Simulation summary

NaAg2 (space group Fd-3m) by MACE-MPA-0 (machine-learned potential) (remark: without LO-TO splitting) -> top optical phonon 180 cm-1
Mg3SeTe2 (space group P3m1) by PBEsol (remark: without LO-TO splitting) -> top optical phonon 301 cm-1
S2W (space group P6_3/mmc), -2.4% biaxial strain in the (0001) plane by optB86b-vdW (remark: without LO-TO splitting) -> top optical phonon 443 cm-1; vs measured: S2W (P63/mmc): highest zone-centre phonon = 438 cm⁻¹ (at 300 K, by infrared reflectance, on a pressed pellet)
NNbO (space group I4_1md), at 16 GPa by PBE (remark: without LO-TO splitting) -> top optical phonon 794 cm-1
Ge3Si (space group P-4m2) by GFN1-xTB (tight binding) (remark: without LO-TO splitting) -> top optical phonon 322 cm-1
joegoldsteinite (Cr2MnS4) by MACE-MPA-0 (machine-learned potential) (remark: not the ground state; without LO-TO splitting) -> top optical phonon 265 cm-1
HfMoO4 (space group P2_1) by PET-OMat-S (machine-learned potential) (remark: without LO-TO splitting) -> top optical phonon 734 cm-1
B1 CNb, +1.5% biaxial strain in the (001) plane by PBE (remark: without LO-TO splitting) -> top optical phonon 537 cm-1; vs measured: unstrained CNb (Fm-3m): zone-centre TO phonon = 17 THz, or 567 cm⁻¹ (zone-centre optical mode, TO and LO not distinguished)